Simulation summary

Task: estimate the PBEsol result for Ca$_5$OSe$_4$ [#139] (P = 2 GPa).
Answer: theoretical smallest direct gap 1.599 eV

Task: estimate the rev-vdW-DF2 result for Ti2PtNiSi2 [Pmn21] (+1.5% biaxial strain in the (010) plane).
Answer: density of states within about 0.4 eV of the Fermi level 0.509 states/eV per atom

Task: estimate the r2SCAN result for SnGeSi$_5$C$_5$ [#8] (biaxial ε$_∥$ = -2%, (001) plane).
Answer: density of states within about 0.4 eV of the Fermi level 0.131 states/eV per atom, energy relative to the unstrained cell 8.579 meV/atom and mean in-plane stress, positive in tension -4.220 GPa

Task: estimate the PBE result for Hf3CN2 [P-3m1] (+0.8% biaxial strain in the (0001) plane).
Answer: density of states within about 0.2 eV of the Fermi level 0.274 states/eV per atom, energy relative to the unstrained cell 2.374 meV/atom and mean in-plane stress, positive in tension 4.142 GPa

Task: estimate the PBE+D3 result for ordered Sn$_{0.5}$Ge$_{0.5}$N [#46] (remark: doubtful: the differences between the cells may be largely numerical noise or rounding).
Answer: mean electron mass 0.27 m_e

Task: estimate the PBEsol result for InGaAlP$_3$ [#186].
Answer: elastic constant C13 39.47 GPa, elastic constant C33 165.1 GPa, elastic constant C44 33.03 GPa, Poisson's ratio (Hill average) 0.277, Vickers hardness (empirical estimate) 6.171 GPa and longitudinal speed of sound in a polycrystal 5.868 km/s

Task: estimate the WC result for bismuth [#141].
Answer: density of states within about 0.2 eV of the Fermi level 0.526 states/eV per atom and mean Fermi velocity 14.75 10⁵ m/s

Q: What does AM05 give for Pt2GeSi [Pmn21] (-0.75% biaxial strain in the (010) plane) (remark: doubtful: the k-mesh, or the interpolation on it, may be too coarse)?
A: The density of states within about 0.2 eV of the Fermi level is 0.242 states/eV per atom.

Q: What does MACE-MPA-0 (machine-learned potential) give for Ba2ZrSnO6 [Fm-3m]?
A: The energy of formation is -2.9 eV/atom.

Q: What does PBEsol give for Li$_2$BiSbO$_6$ [#146]?
A: The theoretical smallest direct gap is 1.882 eV.

Q: What does r2SCAN give for a sheet of HfZrN2Br2 (+6% uniaxial strain in its plane, at right angles to a shortest lattice vector, other dimensions held)?
A: The mean electron mass is 0.59 m_e.

Task: estimate the Stillinger-Weber (force field) result for wurtzite cadmium sulphide (sheared by +6.75% between the [11-20] and [0001] axes).
Answer: lowest optical phonon at the zone centre (negative if imaginary) 94.64 cm⁻¹

Q: What does PBE+D3 give for GaAlO$_3$ [#146] (biaxial ε$_∥$ = +3%, (0001) plane)?
A: The theoretical band gap is 3.3 eV.
Experimentally, GaAlO3 (alloy, R-3c) has a band gap of 6.45 eV (film, XPS energy-loss onset).

Task: estimate the MACE-MPA-0 (machine-learned potential) result for spinel Y$_2$MgSe$_4$.
Answer: volume 29 Å³/atom

Q: What does PBEsol give for wurtzite AlN [P63mc]?
A: The volume is 10 Å³/atom.
Experimentally, it has a volume of 10.43 Å³/atom (diffraction).

Task: estimate the rVV10 result for calcite-type cadmium carbonate (biaxial ε$_∥$ = +4.5%, (0001) plane).
Answer: theoretical band gap 2.1 eV